DFT results

## molybdenum disulfide, freestanding sheet
GGA-PBEsol results
electron affinity (EA): 4.12 eV

## AgAu (P4/mmm), (101) surface, d_slab = 9.4 Å
EAM (force field) results
surface energy per unit area: 0.95 J m-2

## molybdenum (Im-3m), Pb at a substitutional site (Pb_Mo), on 1 of 32 sublattice sites
LAK results
remark: doubtful: it includes the strain energy of another functional's geometry
ΔE_sub: 2.26 eV

## indium monoselenide (R3m), freestanding sheet, number of layers: 2
HSE06@PBE results
calculated energy gap: 1.67 eV
experimental value: InSe (R3m): band gap 1.62 eV (nanostructure, 4 layers, 300 K, Photoluminescence)

## ordered PbSe0.25S0.75, freestanding sheet
GGA-PBE results
remark: doubtful
ionisation energy: 6.71 eV

## Li2Ga2Se3S (Cm), (010) surface, d_slab = 7.9 Å
PBE+D3 results
remark: doubtful: it includes the strain energy of another functional's geometry
surface energy per unit area: 0.36 J m-2

## tetragonal Nb4N3
GGA-PBEsol results
N(E) within ~0.2 eV of E_F: 0.404 states/eV per atom

## HfZr3O8 (Pmm2), Y substituting for Zr (site 2 of 2), 1 in 12
GGA-PBE results
ΔE_sub: 2.18 eV

## S (P3121), Br substituting for S, under +1.5% of biaxial strain in the (0001) plane, 1 in 24
GGA-PBE results
calculated max. energy gap near E_F: 0.904 eV
calculated occupied-unoccupied gap: 0.422 eV
experimental value: undoped S (native sulfur, Fddd): band gap 2.6 eV (approximate)

## TiMo2 (Fmmm), (010) surface, d_slab = 11.4 Å
GGA-PBE results
work function: 4.51 eV

## ScInGa2O6 (R3)
r²SCAN results
formation energy from the elements: -2.45 eV/atom

## ordered InP0.5Sb0.5 (P3m1), (11-20) surface, d_slab = 8.9 Å
GGA-PBE results
electron affinity (EA): 3.96 eV

## Cd5SSe4 (Imm2)
r²SCAN results
calculated max. energy gap near E_F: 1.087 eV
calculated occupied-unoccupied gap: 1.087 eV

## RuCuAl4 (P4/mmm), neutral Ru vacancy defect (Vac_Ru), 24-site supercell, all Δμ = 0 relative to the elemental phases
GGA-PBEsol results
ΔE_f: 2.49 eV

## ordered Ge0.5Si1.5C3 (Cm), Ga atom occupying a Si lattice site (Ga_Si) (site 3 of 3), Ga doping level: 8.33%
GGA-PBE results
lattice parameter along the a axis: 16.56 Å
cell length b: 2.727 Å
c: 4.521 Å
average distance from the impurity site to the 2 nearest atoms: 2.123 Å
volume change per atom: 0.367 %

## NaLiCr2F8 (Immm), Co atom occupying a Cr lattice site (Co_Cr), on 1 of 6 sublattice sites
HSE results
remark: doubtful
calculated max. energy gap near E_F: 1.884 eV